Simulation summary

Au2S (space group Pn-3m, cubic), neutral sulfur interstitial (S_i), 24-atom supercell | DFT-PBE | maximum atomic displacement in the host lattice: 0.547 Å
Mg2Si, (110) film, about 11 Å thick | DFT-PBE | electron affinity χ: 3.71 eV
Pb2SSe (space group R-3m), (11-20) surface, 4.3 Å film | DFT-PBE | calculated band gap: 1.68 eV [measured: bulk PbS0.5Se0.5 (alloy, Fm-3m): band gap = 0.33 eV (300 K)]
Al6As2P3Sb (space group C2, monoclinic), (100) facet, d_slab = 12.0 Å | HSE03 | electron affinity χ: 4.30 eV
Sn2GeSi (space group R3m), (11-20) surface, 6.5 Å film, hydrogen-capped | DFT-PBEsol | valence band maximum below the vacuum level: 4.73 eV
HgIrO3 (space group Cmcm, orthorhombic) | MACE-MPA-0 (machine-learned potential) | highest zone-center phonon frequency of the computed cell: 632.3 1/cm
InGaSeTe (space group R3m), sheet, 3 layers | HSE06@PBE (remark: doubtful) | electron affinity χ: 3.57 eV
AuBrI2Rb (space group P-1, triclinic) | DFT-PBEsol | ΔHf: -0.89 eV atom⁻¹
MoTaW (space group Fmm2, orthorhombic) | DFT-PBE | DOS within ~0.2 eV of EF: 0.491 states/eV per atom | average band velocity magnitude at EF: 7.466 10⁵ m/s
CoCu2Ti (space group P4mm), (110) surface, 8.6 Å film | DFT (r2SCAN) (remark: doubtful: it includes the strain energy of another functional's geometry) | surface energy γ: 1.64 J/m^2
wurtzite MgO (space group P6_3mc, hexagonal), aluminum replacing magnesium (AlMg), 1/18 substitution | DFT-PBEsol | calculated maximum gap around the Fermi energy: 3.223 eV | calculated highest occupied to lowest unoccupied eigenvalue gap: 0.000 eV [measured: undoped MgO (Fm-3m): band gap = 7.77 eV]
SrCdSnH2 (space group P3m1), (11-20) surface, 7.1 Å film | DFT (LDA) | valence band maximum below the vacuum level: 4.62 eV
CsF6KNaSc (space group Pmmm, orthorhombic) | DFT-PBE | mean Cs–neighbor distance (12 nearest neighbors): 3.178 Å
In2PAs (space group P3m1), (11-20) surface, 6.4 Å film | DFT-PBE | surface energy γ: 0.48 J/m^2
As3Ga3InSb (space group Cm, monoclinic) | PET-OMAD-S (machine-learned potential) | volume: 25.5 Å³/atom
Al2As5In5Sb2 (space group R3m, rhombohedral) | SevenNet-0 (machine-learned potential) | ΔHf: -0.24 eV atom⁻¹